Crystal	Space group	Case	Method	Remark	Result	lab value
(112̄0)-oriented Ga₂Al₂BAs₅ surface	R3m, rhombohedral	film 7.8 angstroms in thickness	DFT-HSE06	-	VBM depth below vacuum 5.5 eV	-
Cd3HgSe2Te2	Pm	Sb substituting for Se (next to 3 Cd and 1 Hg), 1 in 8	DFT-r2SCAN	-	cell parameter a 7.828 angstrom; b-axis length 4.493 angstrom; lattice parameter c 7.840 angstrom; average bond length at the dopant site (4 nearest neighbors) 2.766 angstrom; relative change in mean atomic volume 0.982 %	-
Sr2CoWO6	P21/c	-	WC	-	maximum atom-resolved spin moment 2.549 Bohr magnetons	ordered moment = 2.35 μB (powder, for Co, 4 K, neutron diffraction)
Ba₂ScPd₄Sb₃	P4̄m2, tetragonal	V_Sb⁰ defect (4-fold site), 30 atoms per supercell	DFT-r2SCAN	-	average outward displacement of the defect's nearest neighbors 0.092 angstrom; largest displacement magnitude among host-lattice atoms 0.100 angstrom	-
(110)-oriented AuCu surface	Pm3̄m, cubic	film 8.6 angstroms in thickness	DFT-PBEsol	doubtful	DOS near EF (about ±0.2 eV) 0.289 states/eV per atom	-
Y2SiMoO8	C2	neutral Mo-on-Y antisite (site 1 of 2), 24-atom cell	DFT-HSE06	-	calculated max. energy gap near EF 1.538 eV; calculated HOMO-LUMO gap 1.213 eV; net spin magnetic moment per cell 3 Bohr magnetons; maximum atom-resolved spin moment 2.427 Bohr magnetons	-
Zr₂RuGa₈	P4/mmm, tetragonal	Sn_Ga defect (site 2 of 3), 1 in every 32 substituted	TM	-	DOS near EF (about ±0.4 eV) 0.385 states/eV per atom	-
PtAgBi₆	R3̄, rhombohedral	Au_Ag defect, 1 in every 4 substituted	DFT-r2SCAN	-	substitution energy E_sub -0.5 eV	-